When the (100) surface of FeTeSe in Pmn21 (9.4 Å film) is calculated with DFT (PBEsol) (remark: doubtful: it includes the strain energy of another functional's geometry), the surface energy is 1.2 J/m². We ran DFT (PBE) on zinc metagermanate in C2/c, monoclinic and found that its volume is 13 Å³ per atom. When a neutral tellurium interstitial (Te_i) in lithium indium ditelluride in P3m1, trigonal (36-atom cell) is calculated with DFT (PBEsol), the largest shift of a host atom is 2.243 Å. We ran AM05 on a substitutional magnesium impurity at the silver site (Mg_Ag) (site 3 of 8) in Ag12Sn3Sb (silver tin antimonide) in Pmm2, orthorhombic (8.33% Mg) and found that its density of states within about 0.4 eV of the Fermi level is 0.263 states/eV per atom. We ran PBE+D3+SOC on a 2D form of SnGeSe2S2 and found that its ionization potential is 6.0 eV. When a substitutional bromine impurity at the selenium site (Br_Se) (site 1 of 3) in Ga4TeSe3 in P3m1, trigonal (under +2.4% of biaxial strain in the (0001) plane, 1 in 12) is calculated with PBE+D3(BJ), the lattice constant a is 3.949 Å, the lattice constant c is 15.75 Å, the mean distance from the doped site to its 3 nearest neighbours is 2.766 Å and the change in volume per atom is 0.700 %. We ran HSE06 hybrid DFT on GeSi2O6 in C2, monoclinic and found that its calculated widest gap near the Fermi level is 6.692 eV and its calculated gap between filled and empty levels is 6.692 eV. We ran DFT (PBE) on Cd3SSeTe (010) in Cm, monoclinic (6.6 Å film) and found that its surface energy is 0.3 J/m². When wurtzite aluminium nitride is calculated with MACE-MPA-0+D3(BJ) (machine-learned potential), the volume is 10 Å³ per atom. Experimentally, it has a volume of 10.43 Å³/atom (diffraction). When cubic double perovskite barium yttrium niobate (110) (12.0 Å film) is calculated with HSE06@PBE, the electron affinity is 2.5 eV. When NH4CdCl3-type rubidium triiodoplumbate (010) (9.5 Å film) is calculated with DFT (PBEsol), the calculated band gap is 2.7 eV. When cubic gallium monoarsenide is calculated with PBE+D3(BJ), the volume is 23 Å³ per atom. Experiment gives GaAs (F-43m) a volume of 22.59 Å³/atom (diffraction). We ran DFT (PBE) on Ta2NbB2 in P4/mbm and found that its density is 12.45 g/cm³, its mean distance to the nearest neighbour is 2.240 Å, its lattice constant a is 6.211 Å, its lattice constant c is 3.293 Å, its mean distance from Nb to its 6 nearest neighbours is 2.626 Å and its mean distance from Ta to its 6 nearest neighbours is 2.474 Å. We ran DFT-LDA on a 2D form of WTeSe in C2/m, monoclinic (2 layers) and found that its ionization potential is 5.0 eV. We ran HSE06@PBE on potassium chloroaurate in P2_1/c, monoclinic (remark: doubtful) and found that its calculated widest gap near the Fermi level is 2.820 eV. When a substitutional aluminum impurity at the silicon site (Al_Si) (site 2 of 3) in WSiC2 in P3m1, trigonal (1 in 12) is calculated with r²SCAN+D3(BJ)-ATM, the substitution energy is 0.0 eV.